First-principles data

According to MACE-MPA-0 (machine-learned potential), WCo3PtNi3 (P-4m2) has a cell volume per atom of 12.0 Å³ per atom.

At the PET-MAD-S 1.6 (machine-learned potential) level, ordered Ge0.25Si0.75O2 (C2/m, monoclinic) ((010) biaxial strain, ε = +2.25%) shows a cell volume per atom of 8.4 Å³ per atom.

According to DFT-LDA, C6 Si5 Zr1 (P3m1, trigonal) has a cell volume per atom of 11.1 Å³ per atom.

At the CHGNet 0.3.0 (machine-learned potential) level, 2H-SiC (P63mc) shows a cell volume per atom of 10.5 Å³ per atom. In experiments on it, the volume is 10.34 Å³/atom (diffraction).

According to RPBE, C1 Hf1 W1 Zr1 (P-6m2, hexagonal) (under uniaxial strain of -1% in the [0001] direction) has a cell volume per atom of 16.7 Å³ per atom.

At the PET-OMat-S (machine-learned potential) level, ordered Ge0.125Si0.875 (R3, rhombohedral) ((0001) biaxial strain, ε = -3%) shows a cell volume per atom of 18.1 Å³ per atom.

According to PET-MAD-S 1.6 (machine-learned potential), ordered Sn0.25Ge0.75O2 (Cmmm, orthorhombic) (under uniaxial strain of -1.5% in the [001] direction) has a cell volume per atom of 9.9 Å³ per atom.

At the GGA-PBEsol level, W2MoSi6 (C222) (-0.75% biaxial strain in the (001) plane) shows a cell volume per atom of 13.2 Å³ per atom.

According to SevenNet-l3i5 (machine-learned potential), Pb2HfTiO6 (Pmm2) has a cell volume per atom of 13.9 Å³ per atom.

According to rev-vdW-DF2, Mo1 Re1 S4 (P-6m2, hexagonal) has a cell volume per atom of 18.0 Å³ per atom.

According to PBE+D3(BJ), Se4 V1 W1 (P-6m2, hexagonal) has a cell volume per atom of 19.5 Å³ per atom.

According to PET-OMat-S (machine-learned potential), Hf2TiSiO8 (Cmm2) (-2% biaxial strain in the (100) plane) has a cell volume per atom of 10.6 Å³ per atom.

At the GGA-PBEsol level, ordered InP0.25As0.75 (Pc, monoclinic) shows a cell volume per atom of 27.5 Å³ per atom.

According to PET-OMAD-S (machine-learned potential), HfZr2N3 (P-6m2) (+1% biaxial strain in the (0001) plane) has a cell volume per atom of 11.8 Å³ per atom.

At the EAM (force field) level, Mo2 Ni1 W1 (Cmm2, orthorhombic) (remark: doubtful: it relaxed to a cell whose proportions differ from the given one's by over 8%) shows a cell volume per atom of 15.0 Å³ per atom.

At the PET-OMat-S (machine-learned potential) level, tin dioxide (SnO2) (P3_221, trigonal) shows a cell volume per atom of 18.0 Å³ per atom. In the lab, SnO2 (P42/mnm) shows a volume of 11.91 Å³/atom (diffraction).